Computed values

orthorhombic TaMo2AlB4 (Pmmm) | r2SCAN meta-GGA | shear modulus G 178.1 GPa | Young's modulus 439 GPa
cubic Cs2O (Fm-3m) | the relaxation of a second structure type (r2SCAN) | calculated Kohn–Sham gap change on transformation to the rutile phase -1.71 eV | volumetric change ΔV/V on conversion to the rutile-type polymorph 14.0 %
monoclinic YMnSiO5 (C2/c), element: Mn | PBEsol+U+V (U and V by linear response) | maximum local magnetic moment (PBEsol+U+V) 3.22 μB
Sn3(PO4)P (P3) | r2SCAN+rVV10 | average voltage vs. Li down to 1.5 V 2.59 V | specific capacity for lithium down to 1.5 V 167 mAh/g | volumetric change when discharged against lithium to a 1.5 V cut-off 6 % | theoretical Sn redox share of the capacity, assuming full reduction 0.00 %
epsilon-Fe2N, (10-11) slab | r2SCAN meta-GGA | work function φ 3.85 eV
MgO (Fm-3m) | r2SCAN meta-GGA | shear modulus G 135 GPa | Young's modulus 319 GPa; vs experiment: shear modulus = 130.2 GPa (experimental value quoted from Sinogeikin and Bass), Young's modulus = 305 GPa (ceramic)
cubic Mg3ScN3 (I4132) | r2SCAN meta-GGA | formation energy per atom -1.09 eV per atom
rhombohedral MoBr3 (R-3c) | HSE06+D3 | calculated band-gap energy 2.05 eV